DFT results

Formula; Symmetry; System; Theory; Remark; Result; experiment
C54 RuAl2; -; biaxially strained by +2% in the (001) plane; r²SCAN; -; "lattice constant a 4.801 Å; lattice constant b 8.139 Å; lattice constant c 8.699 Å; density 6.059 g/cm³; mean distance to the nearest neighbour 2.563 Å; shortest distance from Ru to its first shell of neighbours 2.563 Å"; "RuAl2 (Fddd): a = 4.716, b = 8.011, c = 8.788 Å (powder, X-ray Rietveld refinement, on the paper's own axes); unstrained RuAl2 (Fddd): density 6.206 g/cm³ (X-ray)"
GaAl2C; P6_3/mmc; -; MACE-MPA-0 (machine-learned potential); -; bulk modulus 85 GPa; -
Ca3In2O6; I4/mmm; 3 GPa; PBEsol; -; "onset of strong absorption (10 per μm) 3.877 eV; reflectance at 589 nm 16.60 %; refractive index at 589 nm 2.365; extinction coefficient at 589 nm 0.139; refractive index at 193 nm 2.281; extinction coefficient at 193 nm 1.329"; -
1T-Nb2CS2; -; 0.5 GPa; r2SCAN+D3(BJ); -; change in volume -0.739 %; -
C2H6I5SeTa; Cmc2_1; -; ωB97X; -; calculated band gap 6.39 eV; -
MoSn4; I-42m; -; r²SCAN; -; density of states within about 0.4 eV of the Fermi level 0.549 states/eV per atom; -
MgHf4N5; I4/m; +1.5% strain applied along the [001] axis; MS0; -; density of states within about 0.2 eV of the Fermi level 0.204 states/eV per atom; -
Pb2CdSnS4; R3m; keeping the Pb2CdSnSe4 lattice; PBEsol; doubtful; electron effective mass 0.33 electron masses; -
hexaiodobenzene (periodobenzene); -; -; r2SCAN+D3(BJ); -; hole mass (harmonic mean over directions) 1.587 m_e; -
TiMnTe4; P-3m1; biaxially strained by +3% in the (0001) plane; vdW-DF-cx; -; "density of states within about 0.2 eV of the Fermi level 0.647 states/eV per atom; spin polarisation near the Fermi level 0.33 %; largest spin moment on one atom 3.131 μB"; -
MgSc2HfO6; R-3; -; r²SCAN; -; "elastic constant C13 44.52 GPa; elastic constant C33 154.0 GPa; elastic constant C44 47.14 GPa; Poisson's ratio (Hill average) 0.250; longitudinal speed of sound in a polycrystal 6.603 km/s; transverse speed of sound in a polycrystal 3.812 km/s"; -
Mg2KAlTe4; I-42m; -; HSE06; -; formation energy -0.91 eV per atom; -